Calculated properties

PBEsol predicts that FeRu2Co3Ni6 (Cm) has a volume of 11.0 Å³/atom.
PET-OMat-S (machine-learned potential) gives ordered NiGe0.5Si0.5 (#26) a volume of 12.9 Å³/atom.
In the lab, GeO2 (P42/mnm) shows a volume of 9.22 Å³/atom (diffraction). PBEsol predicts that cristobalite-type GeO2 (#92) has a volume of 14.7 Å³/atom.
PET-OMAD-S (machine-learned potential) predicts that In4B2As3P3 (#1) has a volume of 21.2 Å³/atom.